Task: estimate the optPBE-vdW result for Ti2Ta2Cr in P-1.
Answer: volume 16.4 A^3/atom

Q: What does DFT (PBEsol) give for rhombohedral LaGaO3 in R-3c (+1.2% biaxial strain in the (0001) plane)?
A: The E(ε) − E(0) is 3.829 meV/atom and the average of the two in-plane principal stresses (tension taken as positive) is 4.314 GPa.

Q: What does optB88-vdW give for NbPd<sub>2</sub> in Immm?
A: The volume is 15.9 A^3/atom.

Q: What does WC give for Ga<sub>2</sub>AlNP<sub>2</sub> in Imm2 (at 2 GPa)?
A: The computed minimum vertical band gap is 0.396 eV.

Q: What does r2SCAN meta-GGA give for In<sub>2</sub>CF<sub>2</sub> in P-3m1 (remark: without LO-TO splitting)?
A: The highest optical phonon frequency at Γ is 472 1/cm.

Task: estimate the HISS result for Co<sub>2</sub>PtNi in I4/mmm (ε<sub>biax</sub> = -3% in the (100) plane, all other strains zero).
Answer: net magnetization 1.40 μB per atom

Q: What does PBEsol+U+D3(BJ)-ATM give for VNO<sub>5</sub> in P4/nmm?
A: The single-crystal elastic constant C13 is 24.88 GPa, the single-crystal elastic constant C33 is 53.09 GPa, the single-crystal elastic constant C44 is 19.71 GPa and the Poisson's ratio from the Hill-averaged bulk and shear moduli is 0.270.

Task: estimate the SevenNet-0 (machine-learned potential) result for ZrInSeS in R3m.
Answer: volume 24.8 A^3/atom

Q: What does r²SCAN+SOC give for Ag3AuSe2 in R32 (+2% uniaxial strain along [11-20])?
A: The E(ε) − E(0) is 0.647 meV/atom and the uniaxial stress (+ tensile, − compressive) is 0.481 GPa.

Task: estimate the DFT-LDA result for Na<sub>2</sub>HgBr<sub>3</sub>Cl in Cm (remark: doubtful).
Answer: orientationally averaged effective hole mass (harmonic average) 0.973 mₑ

Task: estimate the r2SCAN meta-GGA result for Pd2Cu in I4/mmm (remark: without LO-TO splitting).
Answer: highest optical phonon frequency at Γ 220 1/cm

Experimentally, CoAl4 (phase not stated) has a formation enthalpy of -38.5 kcal/mol, or -0.334 eV/atom (298 K).
Q: What does r2SCAN meta-GGA give for CoAl<sub>4</sub> in I4/mmm?
A: The E<sub>form</sub> is -0.21 eV atom⁻¹.

Q: What does SG4 give for Ti<sub>3</sub>CuN<sub>2</sub> in P6<sub>3</sub>/mmc?
A: The density of electronic states g(E) within roughly 0.4 eV on either side of the Fermi level is 0.637 states/eV per atom.

Task: estimate the PET-OMat-S (machine-learned potential) result for Zr<sub>3</sub>Ti<sub>3</sub>Ge<sub>2</sub>Si in P-62m.
Answer: bulk modulus B<sub>0</sub> 126 GPa

Q: What does r2SCAN meta-GGA give for Ir<sub>2</sub>TiAl<sub>4</sub> in R-3m?
A: The E<sub>form</sub> is -0.89 eV atom⁻¹.

Task: estimate the HSE12s result for Zr<sub>2</sub>Mg<sub>3</sub>Ge in Pmm2.
Answer: computed bandgap energy 0.00 eV

Task: estimate the HSE06 hybrid DFT result for CeSnO4 in P4/mmm (-3% biaxial strain in the (001) plane).
Answer: lattice parameter along the a axis 3.593 Å, unit cell dimension c 5.336 Å, calculated density 7.783 g/cm3, ⟨d<sub>NN</sub>⟩ 2.205 Å, shortest Ce–neighbor distance in the first coordination shell 2.290 Å and largest Ce–ligand distance in the first coordination shell 2.290 Å

Task: estimate the DFT-LDA result for Cu2GaBSe4 in I-4.
Answer: conduction-band effective mass 0.11 mₑ

Task: estimate the HSE06 hybrid DFT result for Sr<sub>2</sub>Mg<sub>3</sub>O<sub>5</sub> in Immm.
Answer: E<sub>form</sub> -2.62 eV atom⁻¹

Q: What does DFT (PBEsol) give for Fr<sub>2</sub>KTl<sub>3</sub>Cl<sub>6</sub> in Amm2?
A: The conduction-band effective mass is 0.51 mₑ.

Q: What does DFT (PBEsol) give for MgAgZn<sub>2</sub> in I-4m2?
A: The ⟨ρλ⟩ (orientational average) is 11.09 10⁻¹⁶ Ω m², the basal-plane ρλ is 10.68 10⁻¹⁶ Ω m², the ρ<sub>0</sub> × λ (∥ c) is 12.01 10⁻¹⁶ Ω m², the Poisson's ratio from the Hill-averaged bulk and shear moduli is 0.385, the polycrystalline longitudinal sound velocity is 3.908 km/s and the shear sound speed (polycrystalline) is 1.689 km/s.

Task: estimate the r²SCAN+SOC result for LaScPd<sub>2</sub> in P4/mmm.
Answer: volume 20.9 A^3/atom

Q: What does r2SCAN meta-GGA give for MgLaCo<sub>2</sub>P<sub>2</sub> in P-3m1?
A: The bulk modulus B<sub>0</sub> is 125 GPa.

In the lab, unstrained MgO (Fm-3m) shows a refractive index of 1.7 (at 2200 nm, 298 K).
Q: What does HSE06+BSE give for MgO (+1.5% [111] uniaxial strain, lateral dimensions fixed)?
A: The BSE refractive index at 589 nm is 1.859.

Q: What does DFT (PBEsol) give for ordered SnSe<sub>0.25</sub>S<sub>0.75</sub> in Cm?
A: The calculated density is 4.588 g/cm3, the ⟨d<sub>NN</sub>⟩ is 2.606 Å, the lattice parameter along the a axis is 15.58 Å, the lattice parameter b is 3.772 Å, the unit cell dimension c is 11.13 Å and the β (conventional cell) is 134.0 °.

Q: What does r2SCAN meta-GGA give for Mo3Rh2Pt in P4/mmm?
A: The density of electronic states g(E) within roughly 0.2 eV on either side of the Fermi level is 0.564 states/eV per atom, the Drude plasma energy ħω_p averaged over directions is 6.200 eV, the free-carrier plasma energy in the ab plane is 6.708 eV, the ⟨ρλ⟩ (orientational average) is 9.287 10⁻¹⁶ Ω m², the basal-plane ρλ is 7.793 10⁻¹⁶ Ω m² and the ρ<sub>0</sub> × λ (∥ c) is 15.06 10⁻¹⁶ Ω m².

Experimentally, SnO2 (Pbcn) has a band gap of 3.74 eV (film, optical transmission).
Q: What does HSE06 hybrid DFT give for α-PbO2-type SnO2 in Pbcn (+5.4% shear strain between [010] and [100])?
A: The computed minimum vertical band gap is 3.147 eV.

Task: estimate the HSE06 hybrid DFT result for CaO2 in Cmcm (remark: without LO-TO splitting).
Answer: highest optical phonon frequency at Γ 946 1/cm

Task: estimate the DFT (PBEsol) result for Ag<sub>2</sub>Cu<sub>2</sub>Al<sub>7</sub>In in Fmm2.
Answer: density of electronic states g(E) within roughly 0.4 eV on either side of the Fermi level 0.285 states/eV per atom, highest Gamma-point phonon wavenumber of the calculated cell 307.6 1/cm and mixing enthalpy with respect to P4/mmm AgCuIn<sub>4</sub> and P4/mmm AgCuAl<sub>4</sub> 21.71 meV/atom

Q: What does TM give for Li2Cu3Ni3 in Fmmm?
A: The computed bandgap energy is 0.00 eV.

Task: estimate the DFT (PBEsol) result for VFeSb in F-43m (+0.5% strain applied along the [001] axis).
Answer: volume 15.7 A^3/atom

Measurements on InTaO4 (P2/c) find a highest zone-centre phonon of 829 cm⁻¹ (powder, Raman scattering).
Q: What does r2SCAN meta-GGA give for InTaO4 in Cmmm (remark: without LO-TO splitting)?
A: The highest optical phonon frequency at Γ is 813 1/cm.